Calculated properties

Compound; Space group; System; Theory; Remark; Result; experiment
cubic gallium mononitride; -; -; GGA-PBEsol; -; "lattice constant a 4.498 angstrom; crystal density 6.111 g cm⁻³; average nearest-neighbor distance 1.948 angstrom; shortest center-to-vertex distance in the Ga coordination polyhedron 1.948 angstrom; largest Ga–ligand distance in the first coordination shell 1.948 angstrom"; a = 4.511 Å (cubic (c-GaN), 300 K), density 6.095 g/cm³ (zincblende)
BiSbTe3; R3m, No. 160; -; PBE+D3; doubtful: it includes the strain energy of another functional's geometry; formation energy from the elements -0.18 eV per atom; -
SiC (carborundum); R-3m, No. 166; uniaxial strain ∥ [11-20]: -1.6%; GGA-PBE; -; volume per atom 11.0 Å³/atom; unstrained SiC (R3m): volume 10.36 Å³/atom (diffraction)
ordered Hf0.6Ti0.4N; I4/mmm, No. 139; -; PW91; -; density of states within about 0.2 eV of the Fermi energy 0.399 states/eV per atom; -
InAl2PAs2; I-4m2, No. 119; at 0.5 GPa; GGA-PBEsol; without LO-TO splitting; highest Γ-point phonon frequency 399 cm-1; -
ruthenium cobalt titanium silicide RuCo2TiSi8; P4/mmm, No. 123; -; SevenNet-l3i5 (machine-learned potential); -; bulk elastic modulus 143 GPa; -
ordered Hf0.5Ti0.5Si2; Amm2, No. 38; -; PET-OMat-S (machine-learned potential); -; "G_Hill 88.53 GPa; polycrystalline Young's modulus (Hill) 215.7 GPa"; -
sodium silver mercury oxide NaAgHgO2; I4mm, No. 107; at 2.5 GPa; GGA-PBEsol; doubtful; "shortest center-to-vertex distance in the Hg coordination polyhedron 1.996 angstrom; largest Hg–ligand distance in the first coordination shell 2.047 angstrom"; -
TiTaAl6; P4/mmm; +1% biaxial strain in the (001) plane; GGA-PBE; -; "density of states within about 0.2 eV of the Fermi energy 0.299 states/eV per atom; strain-induced change in total energy 2.738 meV/atom; mean in-plane stress σ∥ (positive = tensile) 2.785 GPa"; -
NbP (niobium monophosphide); P-6m2, No. 187; biaxially strained by +1% in the (0001) plane; PET-OMAD-S (machine-learned potential); -; volume per atom 15.7 Å³/atom; -
intermetallic PtCo2Ni; P4/mmm, No. 123; lattice parameters set to FeCo2Ni values; GGA-PBE; -; "ωp ∥ c 7.008 eV; ρ × λ (directional average) 5.851 10⁻¹⁶ Ω m²; basal-plane resistivity scaling figure of merit (ρ0λ) 6.053 10⁻¹⁶ Ω m²; ρ × λ parallel to the c axis 5.486 10⁻¹⁶ Ω m²"; -
La3Ti2N3O4; I-4m2, No. 119; at 4 GPa; GGA-PBEsol; -; "lattice constant a 3.876 angstrom; unit-cell edge length c 20.37 angstrom; crystal density 6.713 g cm⁻³; average nearest-neighbor distance 2.116 angstrom; shortest center-to-vertex distance in the N coordination polyhedron 1.907 angstrom; largest N–ligand distance in the first coordination shell 1.942 angstrom"; -
PbSiC2; P3m1, No. 156; biaxially strained by -1% in the (0001) plane; GGA-PBE; -; calculated band gap Eg 0.54 eV; -
ordered CaZr0.5Ti0.5O3; P4/mmm, No. 123; -; MACE-MPA-0 (machine-learned potential); -; volume per atom 13.2 Å³/atom; -
HfCoSi2; Pmma; -; SevenNet-l3i5 (machine-learned potential); -; formation energy from the elements -0.46 eV per atom; -
In (indium metal); Pm-3m, No. 221; -; AM05; -; "density of states within about 0.2 eV of the Fermi energy 0.532 states/eV per atom; average band velocity magnitude at EF 13.69 10⁵ m/s"; -